Simulation summary

Al3GeZr2 (space group Pmm2) by PBEsol → density of electronic states g(E) within roughly 0.2 eV on either side of the Fermi level 0.485 states/eV per atom, shear modulus (VRH average) 46.59 GPa, Young's modulus (Voigt–Reuss–Hill average) 122.3 GPa, ν (Hill average) 0.312, polycrystalline longitudinal elastic wave velocity v_l 5.704 km s⁻¹, speed of sound (shear waves, polycrystal) 2.980 km s⁻¹
ordered In0.25Al0.75As0.25Sb0.75 (space group Cm), (001)-plane biaxial strain: +3% by HSE06 → cell parameter a 14.80 Å, cell parameter along the b axis 4.470 Å, lattice parameter c 7.389 Å, D_calc 4.410 g/cm3, mean nearest-neighbour (NN) spacing 2.633 Å, min. In–1NN distance 2.786 Å
CdMg2O3 (space group Cmcm), in the unit cell of Mg2ZnO3 by HSE06 → calculated minimum direct band gap 5.222 eV
Fe5Ni (space group P4/mmm), -1.5% axial strain in the [001] direction by r2SCAN (remark: not the ground state; without LO-TO splitting) → highest phonon wavenumber at q = 0 (without LO–TO splitting) 300 cm-1
Ca3SrO4 (space group Cmmm) by MACE-MPA-0 (machine-learned potential) → bulk modulus K 102 GPa
LiO6P2Ru (space group R3) by r2SCAN → volume 16 Å³ per atom
FeGa2Si (space group P63/mmc), biaxially strained by -3.6% in the (0001) plane, cell otherwise fixed by HSE06 → density of electronic states g(E) within roughly 0.2 eV on either side of the Fermi level 0.260 states/eV per atom, total energy per atom referenced to zero strain 53.21 meV per atom, mean in-plane stress (negative in compression) -19.72 GPa
HgTe (space group F-43m) by r2SCAN → isotropic average of the lattice thermal conductivity tensor at room temperature 1.287 W/(m·K), κ_l,avg (300 K, no isotope scattering) 1.290 W/(m·K); vs measured: thermal conductivity 2 W/(m K) (298 K, undoped)
Nb3Se2Te4 (space group P3m1) by rVV10 → volume 27 Å³ per atom
AlNY3 (space group Pm-3m) by PET-OMAD-S (machine-learned potential) → lowest zone-centre optic mode frequency (negative when imaginary) 135.5 cm-1
CuNi2Ta (space group I4/mmm) by HSE06 → volume 12 Å³ per atom
GeInPt6 (space group P4/mmm) by HISS+SOC → calculated E_g 0.0 eV
ordered AgIn0.5Al0.5TeSe (space group P1) by PBEsol (remark: without LO-TO splitting) → highest phonon wavenumber at q = 0 (without LO–TO splitting) 334 cm-1
CoSiV (space group F-43m), (001)-plane biaxial strain: +0.8% by LDA → volume 13 Å³ per atom; vs measured: unstrained CoSiV (Pnma): volume 12.23 Å³/atom (293 K, diffraction)
PtRh7 (space group Fm-3m) by LDA → calculated E_g 0.0 eV
ordered Cs0.5Na2.5Bi (space group P3m1) by PET-MAD-S 1.6 (machine-learned potential) → bulk modulus K 12 GPa
Ca2IInO6 (space group R3) by r2SCAN (remark: without LO-TO splitting) → highest phonon wavenumber at q = 0 (without LO–TO splitting) 674 cm-1
Ba2CuTeO6 (space group I4/mmm) by LDA (remark: doubtful: it includes the strain energy of another functional's geometry) → formation energy -2.2 eV/atom
AlH6K2Li (space group Fm-3m) by LDA → calculated E_g 2.1 eV
CGaTi3 (space group Cmcm), -0.8% axial strain in the [001] direction by MACE-MPA-0 (machine-learned potential) → lowest zone-centre optic mode frequency (negative when imaginary) 116.4 cm-1
GeLaPd2Si (space group I4mm) by HSE06 → bulk modulus K 120 GPa
MgY3N (space group Pm-3m) by HSE06 → volume 23 Å³ per atom
ordered Mg0.8Zn0.2Te (space group R3m) by r2SCAN → harmonic average of the effective mass of holes over crystal directions 0.423 mₑ
Bi2S3 (space group P21/m) by revTPSS → calculated minimum direct band gap 1.406 eV; vs measured: Bi2S3 (Pnma): smallest direct gap 1.7 eV (electrodeposited film)